rSCAN run on Rb4MoS4 (P-43m), +2.4% shear strain between [110] and [001] finished: largest spin moment on one atom = 1.180 μB
HSE06 run on TlCoCl3 (P63/mmc), spins 90° spiral finished: largest spin moment on one atom = 2.624 μB
PBEsol+SOC run on Ag3CrH6 (C2/m, No. 12) finished: largest spin moment on one atom = 2.764 μB, largest orbital moment on one atom, in size = 0.032 μB
r2SCAN run on La2NiO4 (I4/mmm, No. 139), +2% (001) biaxial strain, out-of-plane dimension fixed finished: largest spin moment on one atom = 1.673 μB, energy relative to the unstrained cell = 10.07 meV/atom, mean in-plane stress, positive in tension = 6.224 GPa; vs experiment: unstrained La2NiO4 (phase not stated): ordered moment = 1.68 μB (for Ni, neutron diffraction)
rev-vdW-DF2 run on VPt2S3Se3 (Cm, No. 8) finished: largest spin moment on one atom = 0.988 μB
rev-vdW-DF2 run on CuAs2O6 (P-1, No. 2), uniaxial strain ε = -1.6% along [010] finished: largest spin moment on one atom = 0.567 μB, energy relative to the unstrained cell = 1.621 meV/atom, uniaxial stress, positive in tension = -2.146 GPa
PBE run on Ca3Sc2Ni13 (R-3m) finished: largest spin moment on one atom = 0.280 μB
mTASK run on Na2NiCl5 (I4mm, No. 107) finished: largest spin moment on one atom = 0.937 μB
HSE12s run on Pb2CoTeO6 (R-3, No. 148) (remark: doubtful: the run may have ended in a false, metastable or unconverged electronic or spin state) finished: largest spin moment on one atom = 2.786 μB; vs experiment: Pb2CoTeO6 (P21/c): ordered moment = 2.43 μB (for Co, at 5 K, by neutron diffraction, on a powder)
r2SCAN run on MoZrTi2O8 (P422, No. 89), under 4.5 GPa pressure finished: largest spin moment on one atom = 1.653 μB
PBEsol run on MnHgF2 (C2/m, No. 12), +3% isotropic strain within the (001) plane finished: largest spin moment on one atom = 4.441 μB, mean in-plane stress, positive in tension = 2.615 GPa
HSE06 run on MoSi3C4 (Fmm2, No. 42), ordered Aem2 structure finished: largest spin moment on one atom = 1.642 μB